Calculated properties

We ran GFN1-xTB (tight binding) on Al₄PAs₂Sb [Pmm2, no. 25] (under biaxial strain of +3% in the (001) plane) and found that its volume is 22.7 Å³ per atom.
When Mg3Na2P2S [P4/mmm] (-1.6% biaxial strain in the (001) plane) is calculated with DFT (PBEsol), the volume is 18.3 Å³ per atom.
We ran r2SCAN meta-GGA on the Co-Pd compound Co₂Pd [P3̄m1, no. 164] and found that its volume is 12.4 Å³ per atom.
We ran DFT (PBEsol) on rock-salt indium(III) phosphide [Fm3̄m, no. 225] and found that its volume is 20.3 Å³ per atom. In the lab, InP (F-43m) shows a volume of 25.27 Å³/atom (diffraction).
When CdHgSnS₄ (cadmium mercury tin sulfide) [I4̄, no. 82] is calculated with PET-OMat-S (machine-learned potential), the volume is 26.9 Å³ per atom.
We ran DFT (PBEsol) on PbMgS2 [P3m1] and found that its volume is 27.7 Å³ per atom.
We ran PET-OMat-S (machine-learned potential) on A15 Ti₃Au and found that its volume is 16.7 Å³ per atom. Experiment gives Ti3Au (Pm-3n) a volume of 16.54 Å³/atom (diffraction).
When K₅AuCSe [R3m, no. 160] is calculated with PBE+D3(BJ), the volume is 36.9 Å³ per atom.
When galena (lead sulphide) [Fm3̄m, no. 225] is calculated with DFT (PBE), the volume is 27.0 Å³ per atom. Experimentally, it has a volume of 25.86 Å³/atom (120 K, diffraction).
We ran PET-MAD-S 1.6 (machine-learned potential) on In₄GaP₃Sb₂ [R3m, no. 160] and found that its volume is 28.1 Å³ per atom.
When Ta₃SbN₄O₄ [Cm, no. 8] is calculated with DFT (PBEsol), the volume is 13.6 Å³ per atom.
When In₂ScAlO₄ (indium scandium aluminum oxide) [P3̄m1, no. 164] is calculated with PBE+U, the volume is 13.5 Å³ per atom.
We ran MACE-MPA-0+D3(BJ) (machine-learned potential) on Cd5Zn3S8 [Cm] and found that its volume is 22.9 Å³ per atom.
When hydrogen chloride [I4mm, no. 107] (at p = 2 GPa) is calculated with rev-vdW-DF2, the volume is 16.1 Å³ per atom. As measured, HCl (Cmc21) at ambient pressure has a volume of 19.77 Å³/atom (diffraction).
When K₂NiAs₂ (potassium nickel arsenide) [Cmcm, no. 63] is calculated with DFT-LDA, the volume is 24.2 Å³ per atom. Measurements on it find a volume of 26.32 Å³/atom (diffraction).
We ran PET-OMAD-S (machine-learned potential) on ZrOS [P213] (+0.75% biaxial strain in the (001) plane) and found that its volume is 15.3 Å³ per atom. Measurements on unstrained ZrOS (P213) find a volume of 15.40 Å³/atom (diffraction).
We ran SevenNet-l3i5 (machine-learned potential) on TaNbO₅ (tantalum niobium oxide) [I4mm, no. 107] and found that its volume is 19.5 Å³ per atom.
We ran DFT (PBEsol) on In₃PAsSb [Imm2, no. 44] and found that its volume is 29.2 Å³ per atom.
We ran PET-OMat-S (machine-learned potential) on CdZnS2 [P3m1] (-0.5% biaxial strain in the (0001) plane) and found that its volume is 22.9 Å³ per atom.
When Al4SbPS3 [P-6m2] (at 2 GPa) is calculated with r2SCAN+D4, the volume is 20.0 Å³ per atom.
When La₂FeAlO₆ (lanthanum iron aluminum oxide) [P4/mmm, no. 123] is calculated with DFT (PBE), the volume is 11.2 Å³ per atom.
We ran DFT (PBEsol) on the Na-In compound Na₃In [Fm3̄m, no. 225] and found that its volume is 28.6 Å³ per atom.
When hcp aluminium [P6₃/mmc, no. 194] is calculated with DFT (PBE), the volume is 16.6 Å³ per atom. Experimentally, Al (Fm-3m) has a volume of 16.41 Å³/atom (diffraction).
When indium(III) antimonide [P4/mmm, no. 123] (at p = 1.5 GPa) is calculated with PET-MAD-S 1.6 (machine-learned potential), the volume is 27.8 Å³ per atom. Experimentally, InSb (F-43m) at ambient pressure has a volume of 33.98 Å³/atom (diffraction).